DFT results

formula	space group	method	volume [Å³ per atom]	lab value
LaV3O9 (lanthanum vanadium oxide)	P21/m	DFT-r2SCAN	13.3	-
Sr2Ti6O13 (strontium titanium oxide)	C2/m	r²SCAN+U	12.4	volume 12.38 Å³/atom (diffraction)
galenobismutite (PbBi2S4)	-	r²SCAN+rVV10	24.9	volume 24.86 Å³/atom (diffraction)
Ir16GaSi15 (iridium gallium silicide)	Cm	DFT-r2SCAN	14.1	-
Cs2MnS2	Ibam	r²SCAN+rVV10	31.9	volume 33.54 Å³/atom (diffraction)
Mg-Rh-In compound Mg3RhIn	Cmcm	DFT-r2SCAN	19.5	-
RuSi2	Cmce	r²SCAN+rVV10	13.9	-
Heusler Au2HfIn	-	DFT-r2SCAN	19.1	volume 17.28 Å³/atom (diffraction)